Li2MoO4 (C2/c) was studied in r2SCAN, where its Bader charge on O equals -1.15 e.

ilmenite-type CoTiO₃ was studied in PBE, where its maximum atomic magnetic moment μ_max equals 2.43 Bohr magnetons, its saturation magnetization equals 0.00 T and its energy change from FM to the most stable non-FM ordering equals -6 meV per magnetic atom. As measured, it has an ordered moment of 3.08 μB (ilmenite, for Co, 1.5 K, neutron powder diffraction).

Ba₃TiO₅ (I4/mcm, No. 140) was studied in r2SCAN, where its average volume per atom equals 17.6 Å3/atom.

Within r2SCAN, B2 HfPt (Pm-3m, No. 221) is found to have a ΔH_f of -1.01 eV atom⁻¹. As measured, HfPt (phase not stated) has a formation enthalpy of -226.7 kJ/mol (crystal structure not reported).

CdXe₂Br₂ (P-3m1, No. 164) was studied in r²SCAN+D4, where its calculated density equals 4.47 g/cm³ and its formation energy ΔE_cp relative to the most competing phases equals 17 meV atom⁻¹.

Within r²SCAN+rVV10, LiSrP (P-6m2, No. 187) is found to have a ΔH_f of -1.07 eV atom⁻¹.

Within HSE06, scheelite LiHoF₄ is found to have a calculated density of 5.81 g/cm³ and a formation energy ΔE_cp relative to the most competing phases of -34 meV atom⁻¹. In the lab, it shows a density of 5.7 g/cm³ (scheelite, from lattice constants).

SrCdBiH (R-3m, No. 166) was studied in r²SCANh, where its computed band-gap energy equals 0.93 eV.